Q: What does GGA-PBEsol give for NiCoZrSi<sub>2</sub> [I-4m2, tetragonal]?
A: The calculated band gap is 0.00 eV.

Task: estimate the GGA-PBEsol result for ZrHf7Si8 [Pmmm] (at 8 GPa).
Answer: calculated band gap 0.00 eV

Task: estimate the HSE06@PBE result for PbZnS2 [R3m] (on the lattice of PbCdS2).
Answer: calculated band gap 2.02 eV

Q: What does HSE06@PBE give for tetragonal AuCsCl<sub>3</sub> perovskite?
A: The calculated band gap is 1.36 eV.

Q: What does GGA-PBEsol give for NiPtTi<sub>2</sub>Si<sub>4</sub> [Pm, monoclinic] (biaxial ε<sub>∥</sub> = -1%, (001) plane)?
A: The calculated band gap is 0.00 eV.

Q: What does GGA-PBE give for α-GaAsO<sub>4</sub> (biaxial ε<sub>∥</sub> = +1%, (0001) plane)?
A: The calculated band gap is 3.02 eV.

Q: What does GGA-PBEsol give for Zn<sub>4</sub>HfSrSb<sub>4</sub> [P2/m, monoclinic]?
A: The calculated band gap is 0.00 eV.

Task: estimate the DFT-LDA result for NbYMg<sub>4</sub>O<sub>8</sub> [I-4, tetragonal].
Answer: calculated band gap 2.98 eV

Q: What does GW (G₀W₀@PBE) give for YInSc2Al2N6 [C2] (+1.6% uniaxial strain along [010])?
A: The calculated band gap is 2.65 eV.

Task: estimate the GW (G₀W₀@PBE) result for InSbCl<sub>3</sub>I<sub>3</sub> [P3, trigonal].
Answer: calculated band gap 3.18 eV

Q: What does r²SCAN give for Ga<sub>2</sub>Pd<sub>2</sub>Sm [I4/mmm, tetragonal] (-2.4% [100] uniaxial strain)?
A: The calculated band gap is 0.00 eV.

Experimentally, ZnS (P63mc) has a band gap of 3.91 eV (2H, 2 K, gap at Gamma).
Task: estimate the HSE06@PBE result for hexagonal ZnS.
Answer: calculated band gap 3.21 eV

Measurements on Cd0.5Zn0.5S0.5Se0.5 (wurtzite, P63mc) find a band gap of 2.45 eV (film, 300 K, optical transmission).
Q: What does DFT-LDA give for ZnCdSSe [P3m1, trigonal] ([0001] axis strained by -2.4%, remaining dimensions unchanged)?
A: The calculated band gap is 0.62 eV.

Q: What does GGA-PBE give for NiCo<sub>2</sub>HfSi<sub>4</sub> [Pm, monoclinic] (same cell size and shape as HfCo<sub>2</sub>PdSi<sub>4</sub>)?
A: The calculated band gap is 0.00 eV.

Q: What does r²SCAN give for SrCsBr<sub>3</sub> [P1, triclinic]?
A: The calculated band gap is 4.85 eV.

Q: What does GGA-PBE give for WMoO6 [P21/m]?
A: The calculated band gap is 1.04 eV.